First-principles data

Cu2SO4 [Fddd, #70] by r2SCAN+D4 => formation energy -0.99 eV per atom; vs observed: formation enthalpy -748 kJ/mol (298.15 K)
V2H [P42] by r²SCAN => formation energy -0.13 eV per atom
Mg2NiH4 [I-42m, #121] by r²SCAN => electronic permittivity by r2SCAN 6.98
alpha-HfNBr by vdW-DF3-opt2 => volume 21.0 Å³ per atom; vs observed: volume 21.12 Å³/atom (diffraction)